Calculated properties

| compound | symmetry | case | measured | functional | volume [Å³/atom] |
|---|---|---|---|---|---|
| In$_3$GaSe$_4$ | P3m1 | (0001) biaxial strain, ε = -1% | - | PET-OMat-S+D3(BJ) (machine-learned potential) | 27.8 |
| PbCaO$_2$ | P$\bar{6}$m2 | - | - | PBEsol | 15.4 |
| spinel Lu$_2$CdS$_4$ | - | - | volume 23.41 Å³/atom (diffraction) | PBEsol | 23.5 |
| Ag$_2$V$_3$S$_6$Te | P$\bar{6}$2m | uniaxial strain ∥ [1$\bar{1}$00]: +1.2% | unstrained Ag2V3S6Te (P-62m): volume 17.74 Å³/atom (293 K, diffraction) | r²SCAN | 17.9 |
| GaAl$_2$P$_3$ | C222 | - | - | PET-MAD-S 1.6+D3(BJ) (machine-learned potential) | 20.1 |
| PbTe | Cmcm | - | PbTe (Fm-3m): volume 33.60 Å³/atom (diffraction) | rev-vdW-DF2 | 33.9 |
| calcite CaCO3 | R-3c | - | volume 12.29 Å³/atom (298 K, diffraction) | r²SCAN+D3(BJ)-ATM | 12.2 |
| Cu3AsS4 | Pmn21 | +1.5% biaxial strain in the (001) plane | unstrained Cu3AsS4 (Pmn21): volume 18.27 Å³/atom (diffraction) | vdW-DF2 | 21.5 |
| HgZnS$_2$ | P3m1 | P3m1 chemical order, 25% hetero-pairs | - | PBEsol | 22.2 |
| Ge2Sc2Te5 | P-3m1 | +2.4% biaxial strain in the (0001) plane | - | LDA | 28.0 |
| Ga$_2$Al$_2$GeO$_8$ | C2/m | uniaxial strain ∥ [001]: -1.2% | - | PBE | 10.9 |
| BiScN$_2$ | C2/m | - | - | PET-OMat-S (machine-learned potential) | 14.3 |